| Formula | Symmetry | System | lab value | Theory | Remark | Result |
|---|---|---|---|---|---|---|
| Ga2O3 | Pbcn | (100) surface, 11.0 Å film | - | HSE06 | - | ionization potential 7.51 eV |
| La2W3O12 | C2/c | - | - | PBEsol | - | median optical excitation energy 7.699 eV |
| (110) tetragonal Nb3Au surface | P4/mmm | film 7.1 angstroms in thickness | - | optB88-vdW | doubtful: it includes the strain energy of another functional's geometry | surface energy per unit area 2.16 J/m2 |
| tetragonal HgP2 | P43212 | - | - | HSE06 | - | calculated minimum vertical band gap 1.930 eV |
| hexagonal CrNi7 | P-6m2 | - | - | HISS | doubtful: the run may have ended in a false, metastable or unconverged electronic or spin state | density of states N(E) averaged over approximately EF ± 0.4 eV 0.294 states/eV per atom; spin polarisation near the Fermi level -0.93 %; maximum local spin moment 3.469 Bohr magnetons |
| In6GaBi2 | - | film, in (001) orientation,, approximately 8 Å thick, indexed in the unit cell of the ordered structure | - | AM05 | - | density of states N(E) averaged over approximately EF ± 0.2 eV 0.448 states/eV per atom |
| orthorhombic MnNi5 | Fmmm | Cd(Mn) (site 1 of 2), 1/8 substitution | - | r²SCAN | doubtful | lattice parameter a 5.040 Å; lattice constant b 5.041 Å; c-axis lattice parameter 20.87 Å; average distance from the dopant site to its 12 nearest neighbors 2.605 Å; relative change in mean atomic volume 1.242 % |
| FePd2Cu | - | film, in (100) orientation,, ~8 Å slab cut parallel to {110} of the tetragonal parent structure, with Ag occupying the outermost Cu sites | - | HSE06 | - | calculated electronic band gap 0.00 eV |
| chalcopyrite ZnGeAs2 | - | Ti(Ge), 1/10 substitution | undoped ZnGeAs2 (I-42d): band gap 1.15 eV | HSE06 | - | calculated largest gap near EF 1.275 eV; calculated energy separation between the highest filled and lowest empty states 1.275 eV |
| CaAuZn2 | - | (010) film, about 10 Å thick (on the ordered crystal's own axes) | - | HSE06 | - | density of states N(E) averaged over approximately EF ± 0.2 eV 0.479 states/eV per atom |
| (100) tetragonal CaCoNiSi2 surface | I-4m2 | film 7.7 angstroms in thickness | - | r²SCAN | doubtful: the cells may differ in a second way, such as a distortion that only some of them made, so their differences needn't come from the stated change | density of states N(E) averaged over approximately EF ± 0.2 eV 0.609 states/eV per atom |
| hexagonal ZrZn3 | P63/mmc | Nb(Zr), 1/6 substitution | - | LDA | - | density of states N(E) averaged over approximately EF ± 0.4 eV 0.406 states/eV per atom |